Mg₂MnTi₂S₆ in C2/m
functional: r²SCAN
calculated energy gap: 0.0 eV

SrAcAgSe₃ in P2₁/m
functional: r2SCAN+rVV10
calculated energy gap: 1.5 eV

K₂EuIrO₆ in Fm3̄m
functional: HSE06
calculated energy gap: 0.4 eV

Rb₄PoSe in P4/mmm
functional: HSE06
calculated energy gap: 2.3 eV

TlMnMoO₆ in P312
functional: HSE06
calculated energy gap: 0.0 eV

Ba3Au4P2 in C2/m
functional: HSE06
calculated energy gap: 0.0 eV

CuNi₂Br₆ in P1̄
functional: HSE06
calculated energy gap: 1.9 eV

HgZnSe₂ in Pna2₁
functional: HSE06
calculated energy gap: 1.1 eV

Ca₃Ti₂O₇ in Cmc2₁
functional: GW (G0W0@r2SCAN)
calculated energy gap: 4.5 eV
measured: band gap = 3.94 eV (single crystal, 300 K, optical absorption)

Ba₃U₂VO₉ in P3̄m1
functional: HSE06
calculated energy gap: 1.7 eV

CaRhAs₂ in P4/nmm
functional: r²SCAN
calculated energy gap: 0.0 eV

half-Heusler MgAgSb
functional: HSE06
calculated energy gap: 0.0 eV
measured: MgAgSb (I-4c2): band gap = 0.16 eV (estimate from experiment)

VCl₄ in P1̄
functional: HSE06
calculated energy gap: 2.1 eV

Mg(NO3)2 in P-3m1
functional: r2SCAN+rVV10
calculated energy gap: 2.5 eV

BaSr₃Cu in Pm3̄m
functional: r²SCAN
calculated energy gap: 0.0 eV

Ag₂HgSnTe₂S₂ in C2
functional: HSE06
calculated energy gap: 0.7 eV

Ba₈Bi₄O₃ in I4/mmm
functional: r2SCAN+rVV10
calculated energy gap: 0.0 eV

K₄Cu₃Cl₁₀ in I4/mmm
functional: HSE06
calculated energy gap: 0.0 eV

Ga₂SeS₂ in Cc
functional: HSE06
calculated energy gap: 2.2 eV

Fe₃V(PO₄)₄ in Pm
functional: HSE06
calculated energy gap: 2.4 eV

Tl2Mn2InS6 in C2/m
functional: HSE06
calculated energy gap: 0.0 eV

Sr3Sn2S7 in Pbam
functional: HSE06
calculated energy gap: 1.2 eV

SrZn₃Sb₃ in R3̄
functional: HSE06
calculated energy gap: 0.0 eV

CdZr₂TeO₈ in Cmmm
functional: HSE06
calculated energy gap: 3.8 eV